Simulation summary

Q: What does PET-MAD-S 1.6 (machine-learned potential) give for wurtzite ZnTe in P63mc?
A: The κl,avg (300 K) is 24.71 W/(m·K), the κph(300 K) perpendicular to the c axis is 24.67 W/(m·K), the lattice thermal conductivity κL along c at 300 K is 24.80 W/(m·K) and the average lattice thermal conductivity of the isotopically pure crystal at 300 K is 25.80 W/(m·K).
In experiments on ZnTe (F-43m), the thermal conductivity is 18 W/(m K) (300 K) and the thermal conductivity is 0.18 W/(cm K), or 18 W/(m K) (300 K, lattice part).

Task: estimate the HSE03+SOC result for monoclinic TiSe2Br2 in C2/m, no. 12 (in the ZrSe2Br2 lattice).
Answer: theoretical direct gap Eg,dir 1.555 eV

Task: estimate the GGA-PBEsol result for TaAuPtPd in I-4m2.
Answer: cell volume per atom 15.6 Å³ per atom

Task: estimate the r²SCAN result for MgYNO in Pmc21 (remark: without LO-TO splitting).
Answer: maximum zone-center phonon frequency (no LO-TO splitting) 538 cm^-1